DFT results

When AlGa2InO6 (Cm) (+3.6% uniaxial strain along [100]) is calculated with PBEsol, the cell volume per atom is 10.8 Å^3/atom. When Fe2Ni5 (R-3m) is calculated with EAM (force field), the cell volume per atom is 10.9 Å^3/atom. When Nb2AsP (Imm2) (-1% biaxial strain in the (100) plane) is calculated with PBEsol, the cell volume per atom is 16.1 Å^3/atom. When AlV (P-6m2) (+0.75% biaxial strain in the (0001) plane) is calculated with LDA, the cell volume per atom is 13.8 Å^3/atom. We ran PBEsol on GeIr3Nb3Si2Sn (Pm) and found that its cell volume per atom is 17.1 Å^3/atom. We ran PBE on MgN2Sn (R3m) (+1% uniaxial strain along [0001]) and found that its cell volume per atom is 14.6 Å^3/atom. We ran LDA on Cs2Sn2Cl3Br3 (Cm) and found that its cell volume per atom is 34.1 Å^3/atom. We ran LAK on As2K (Fd-3m) and found that its cell volume per atom is 24.6 Å^3/atom. We ran PBE on Co2RhRu (Cm) (-2% biaxial strain in the (010) plane) and found that its cell volume per atom is 12.1 Å^3/atom. We ran PET-MAD-S 1.6 (machine-learned potential) on AlAsBSb (Pmm2) and found that its cell volume per atom is 20.6 Å^3/atom. We ran SevenNet-0+D3(BJ) (machine-learned potential) on S4SnTi (P-3m1) (-1.6% biaxial strain in the (0001) plane) and found that its cell volume per atom is 19.8 Å^3/atom. When C3Si2Ta (P3m1) (+0.5% biaxial strain in the (0001) plane) is calculated with PBEsol, the cell volume per atom is 11.7 Å^3/atom. When AlGa2In3N6 (P3m1) (+0.5% uniaxial strain along [0001]) is calculated with GFN1-xTB (tight binding), the cell volume per atom is 15.0 Å^3/atom. We ran LDA on InLi (R-3m) and found that its cell volume per atom is 19.8 Å^3/atom. In the lab, InLi (Fd-3m) shows a volume of 19.53 Å³/atom (diffraction). We ran PBEsol on ZrAl (P4/mmm) and found that its cell volume per atom is 18.8 Å^3/atom. We ran MACE-MPA-0 (machine-learned potential) on Mn2TiO4 (Fd-3m) (at 10 GPa) and found that its cell volume per atom is 11.6 Å^3/atom. Experimentally, Mn2TiO4 (Fd-3m) at ambient pressure has a volume of 11.67 Å³/atom (diffraction). We ran PBEsol on rock-salt PbTe (at 3 GPa) and found that its cell volume per atom is 31.6 Å^3/atom. Experimentally, PbTe (Fm-3m) at ambient pressure has a volume of 33.90 Å³/atom (diffraction). We ran PBEsol on CuRu (P3m1) and found that its cell volume per atom is 12.6 Å^3/atom. We ran PET-OMAD-S+D3(BJ) (machine-learned potential) on NaSH (P21/m) and found that its cell volume per atom is 15.5 Å^3/atom. When B20 NiSi (P213) (-0.8% biaxial strain in the (001) plane) is calculated with LDA, the cell volume per atom is 10.8 Å^3/atom. When unstrained NiSi (Pnma) is measured, the volume is 12.10 Å³/atom (diffraction). When NiPt (P-6m2) (+3.6% uniaxial strain along [0001]) is calculated with r²SCAN, the cell volume per atom is 13.5 Å^3/atom. We ran MACE-MPA-0 (machine-learned potential) on O4TiZr (P-4m2) and found that its cell volume per atom is 11.1 Å^3/atom. We ran PBE on O9Pb3Ti2Zr (Cmm2) and found that its cell volume per atom is 14.3 Å^3/atom. When B2 NiTi (at 7.5 GPa) is calculated with PBEsol, the cell volume per atom is 12.6 Å^3/atom. Experimentally, NiTi (P21/m) at ambient pressure has a volume of 13.69 Å³/atom (diffraction). When BiNiO3 (R3c) is calculated with PBEsol, the cell volume per atom is 11.1 Å^3/atom. When Al2CdO6Sn (P-3m1) is calculated with r²SCAN+D3(BJ), the cell volume per atom is 11.5 Å^3/atom. We ran LDA on Ge5PbSi4 (R3m) and found that its cell volume per atom is 23.0 Å^3/atom. We ran r²SCAN+rVV10 on Si3Sn (P-4m2) and found that its cell volume per atom is 23.3 Å^3/atom. We ran SevenNet-0 (machine-learned potential) on SbSn (P6/mmm) and found that its cell volume per atom is 28.9 Å^3/atom. As measured, SbSn (Fm-3m) has a volume of 28.79 Å³/atom (diffraction). We ran SevenNet-0 (machine-learned potential) on AlInO3 (Pm-3m) and found that its cell volume per atom is 10.3 Å^3/atom. We ran MACE-MPA-0 (machine-learned potential) on GeHf2 (I4/mcm) (+1% biaxial strain in the (001) plane) and found that its cell volume per atom is 19.6 Å^3/atom. When AlAsGaN (P3m1) is calculated with LAK, the cell volume per atom is 16.6 Å^3/atom.